Computed values

DFT-r2SCAN run on FePt3 (space group No. 139) finished: E_f = -0.25 eV atom⁻¹; vs expt.: FePt3 (Pm-3m): formation enthalpy = -82.6 kJ/mol (give or take 0.024)
DFT-r2SCAN run on ScNb3C3 (space group No. 221) finished: E_f = -0.50 eV atom⁻¹
DFT-r2SCAN run on ZnGa2TiO6 (space group No. 12) finished: E_f = -2.34 eV atom⁻¹
r2SCAN+rVV10 run on Ni4AgZn4Al (space group P4/mmm) finished: E_f = -0.29 eV atom⁻¹
DFT-r2SCAN run on Co3NiSn2 (space group No. 143) finished: E_f = 0.01 eV atom⁻¹
r2SCAN+rVV10 run on InSbO3 (space group No. 76) finished: E_f = -1.64 eV atom⁻¹
DFT-r2SCAN run on MgHf2Ta2C2 (space group No. 166) finished: E_f = -0.57 eV atom⁻¹
r2SCANh run on Sb2O5 (space group No. 15) finished: E_f = -1.41 eV atom⁻¹; vs expt.: formation enthalpy = -230 kcal/mol (298 K)
DFT-PBEsol run on TiOs3O8 (space group No. 3) finished: E_f = -1.49 eV atom⁻¹
r2SCAN+rVV10 run on Ba4P2S (space group No. 122) finished: E_f = -1.63 eV atom⁻¹
r2SCAN+rVV10 run on Sc3Si4Bi3 (space group No. 10) finished: E_f = -0.47 eV atom⁻¹
DFT-r2SCAN run on YRh(BO3)2 (space group No. 148) finished: E_f = -2.54 eV atom⁻¹
r2SCAN+rVV10 run on Hf3P4 (space group R-3m) finished: E_f = -1.12 eV atom⁻¹
DFT-r2SCAN run on Fe5N (space group No. 10) finished: E_f = -0.06 eV atom⁻¹
DFT-r2SCAN run on CaNdCo3 (space group No. 36) finished: E_f = 0.04 eV atom⁻¹
r2SCAN+U run on Ni3TiO5 (space group No. 147) finished: E_f = -1.83 eV atom⁻¹
DFT-r2SCAN run on Sr3Lu2Fe2Nb2As2N6S (space group No. 139) finished: E_f = -1.36 eV atom⁻¹
r2SCAN+rVV10 run on Ag2InSbO6 (space group No. 2) finished: E_f = -1.12 eV atom⁻¹
r2SCAN+rVV10 run on ZrAs2Se5 (space group No. 62) finished: E_f = -0.67 eV atom⁻¹
DFT-r2SCAN run on CoAlSi (space group No. 11) finished: E_f = -0.36 eV atom⁻¹
DFT-r2SCAN run on AuInHfF6 (space group No. 4) finished: E_f = -3.06 eV atom⁻¹
DFT-PBEsol run on LiNi2B2 (space group P4/mbm) finished: E_f = -0.26 eV atom⁻¹
DFT-HSE06 run on Sr2MgOsO6 (space group No. 87) finished: E_f = -2.24 eV atom⁻¹
DFT-r2SCAN run on CuV8O20 (space group C2) finished: E_f = -2.38 eV atom⁻¹
r2SCAN+U run on Sr2YCrO5 (space group No. 129) finished: E_f = -3.10 eV atom⁻¹
r2SCAN+rVV10 run on Ni2ZnAs2 (space group No. 166) finished: E_f = -0.23 eV atom⁻¹
DFT-r2SCAN run on Ti7B3 (space group No. 11) finished: E_f = -0.52 eV atom⁻¹
DFT-HSE06 run on Zn2AsI (space group No. 122) finished: E_f = -0.44 eV atom⁻¹
r2SCAN+rVV10 run on PtHf2S5 (space group No. 164) finished: E_f = -1.43 eV atom⁻¹
r2SCAN+U run on HfV2O5 (space group No. 15) finished: E_f = -2.97 eV atom⁻¹
DFT-r2SCAN run on rhombohedral CdSnO3 finished: E_f = -1.64 eV atom⁻¹
r2SCAN+rVV10 run on Hg2Zn3Te5 (space group C2) finished: E_f = -0.38 eV atom⁻¹